Computed values

At the PBEsol level, a (010) slab of Ca2SnO4 (space group No. 55) (4.8 Å thick film) shows an IP of 4.8 eV.

At the r²SCAN level, TiV3O8 (space group Cm) shows a DOS within ~0.4 eV of EF of 0.282 states/eV per atom, a spin polarisation in the vicinity of the Fermi level of 99.79 % and a maximum spin magnetic moment on a single atom of 1.029 Bohr magnetons.

According to PBEsol, VGe2Sb (space group No. 160) has a DOS within ~0.2 eV of EF of 0.750 states/eV per atom and a mean carrier speed at the Fermi energy of 2.505 10⁵ m/s.

When BaTiO3 (P4mm) is measured, the volume is 12.86 Å³/atom (diffraction). At the rigid-ion Morse (force field) level, tetragonal perovskite BaTiO3 (remark: doubtful) shows a cell volume per atom of 13 Å³/atom.

At the LDA level, a (0001) slab of Cu2Al3 (space group No. 164) (10.0 Å thick film) (remark: doubtful: it includes the strain energy of another functional's geometry) shows a surface energy σ of 1.4 J m⁻².

At the PBE level, L10 AgAu (space group No. 123) shows a DOS within ~0.4 eV of EF of 0.277 states/eV per atom, a modulus of rigidity (Hill average) of 27.38 GPa, an E_VRH of 76.11 GPa and a ΔE_mix vs. Fm-3m Au and Fm-3m Ag of -61.71 meV/atom.

According to r²SCAN, Fe substituting for Nb in NbNi3 (space group Pmmn) (1 in 8) (remark: doubtful: it includes the strain energy of another functional's geometry) has a substitution energy E_sub of 1.4 eV.

According to LDA (VWN), Zn3CdCl8 (space group R-3m) (remark: doubtful) has a hole effective mass mh* harmonically averaged over directions of 1.362 m_0.

According to PBE, a (11-20) slab of ordered Sn0.25Si0.25Ge0.5 (space group No. 160) (6.2 Å thick hydrogen-passivated film) has an IP of 4.6 eV.

At the r2SCAN+D3(BJ) level, ordered HfS0.5SeTe0.5 (space group No. 156) shows an E_f of -1.5 eV atom⁻¹.

According to optB86b-vdW, ordered ZrS1.5Te0.5 (space group No. 156) (at a (0001) biaxial strain of +3%, indices referred to the ordered structure's axes) (remark: doubtful: the average over energy may be far from the value at the Fermi level itself, and can even change the other way) has a DOS within ~0.4 eV of EF of 0.512 states/eV per atom.

At the PBE+D4 level, LiAg3 (space group I4/mmm) (remark: doubtful: it includes the strain energy of another functional's geometry) shows an E_f of -0.1 eV atom⁻¹.

According to rSCAN, Ga_Al in WAl12 (space group No. 204) (substitution level 1/24) has a DOS within ~0.4 eV of EF of 0.307 states/eV per atom.

According to PBEsol, a (001) slab of HfTa2C3 (space group No. 139) (6.7 Å thick film) has an E_vac − EF of 3.5 eV.

According to PBEsol, neutral V_Li (site 2 of 2) in Li3BS3 (space group No. 62) (28-atom host supercell) has an average outward displacement of the defect's nearest neighbors of 0.022 Å and a largest host-atom relaxation distance of 0.116 Å.

When Gd2O3 (Ia-3) is measured, the formation enthalpy is -1820 kJ/mol, or -3.77 eV/atom. According to r2SCAN+D4, Gd2O3 (space group Ia-3) (remark: doubtful: it includes the strain energy of another functional's geometry) has an E_f of -3.8 eV atom⁻¹.

According to revPBE, Co2PtNi (space group No. 65) has a computed band gap of 0.0 eV.

According to MACE-MPA-0 (machine-learned potential), neutral O_i in Ga3PAs2 (space group No. 156) (biaxial ε∥ = -0.75% in (0001) ({111} in cubic indices), 24 atoms/cell, μi from the pure elements) has a formation energy E_f of -1.5 eV.

At the PBEsol level, a (001) slab of AlPO4 (space group No. 4) (13.4 Å thick film) shows an electron affinity χ of 3.2 eV.

At the r2SCAN+SOC level, ZrMoSe4 (space group P-6m2) shows a DOS within ~0.4 eV of EF of 0.188 states/eV per atom.

At the r²SCAN level, In_Al in CoAl (space group No. 194) (25% In doping) shows a DOS within ~0.4 eV of EF of 0.582 states/eV per atom, a spin polarisation in the vicinity of the Fermi level of -49.76 %, a total spin magnetic moment of the cell of 4.159 Bohr magnetons and a maximum spin magnetic moment on a single atom of 1.371 Bohr magnetons.

According to MACE-MPA-0 (machine-learned potential), W2Co5Mo (space group No. 65) has a modulus of rigidity (Hill average) of 105.4 GPa, an E_VRH of 275.8 GPa and a highest Γ-point phonon frequency of the simulation cell of 239.4 cm-1.

At the LDA level, the (110) surface of β-Y2Si2O7 (space group C2/m) (5.4 Å film) (remark: doubtful: it includes the strain energy of another functional's geometry) shows a surface energy σ of 1.4 J m⁻².

Experiment gives C (Fd-3m) a band gap of 5.5 eV (diamond, bulk). At the LDA level, C (space group Fd-3m) shows a computed band gap of 4.2 eV.

At the r²SCAN level, a (10-10) slab of Co2NiSi6 (space group No. 164) (9.9 Å thick film) (remark: doubtful) shows a DOS within ~0.2 eV of EF of 0.362 states/eV per atom.

According to LDA, a (110) slab of HfPdAl (space group No. 216) (8.7 Å thick film) has a DOS within ~0.2 eV of EF of 1.071 states/eV per atom.

According to PET-OMat-S (machine-learned potential), neutral Cu_Co in CoCuAl2 (space group No. 123) (32-atom cell, μi = μi(pure element)) has a formation energy E_f of 0.9 eV.

At the SevenNet-0 (machine-learned potential) level, a (001) slab of W2MoSi6 (space group No. 21) (13.2 Å thick film) shows a surface energy σ of 1.1 J m⁻².

At the PBEsol level, the (110) surface of HfTiSi4 (space group F222) (8.5 Å film) shows a mean NN distance of 2.535 Å, a z_max − z_min of the slab's atomic positions of 7.574 Å and a shortest interatomic distance d_min of 2.472 Å.

According to r2SCAN+D3(BJ), YIn2GaN4 (space group Cm) has a cell volume per atom of 15 Å³/atom.

At the PBEsol level, TiNbSi4 (space group No. 11) shows an E_f of -0.6 eV atom⁻¹.

According to r²SCAN, a neutral Si vacancy (site 1 of 4) in SiGe (space group P3m1) (32-atom cell, Si-rich) (remark: doubtful: it includes the strain energy of another functional's geometry) has a formation energy E_f of 2.9 eV.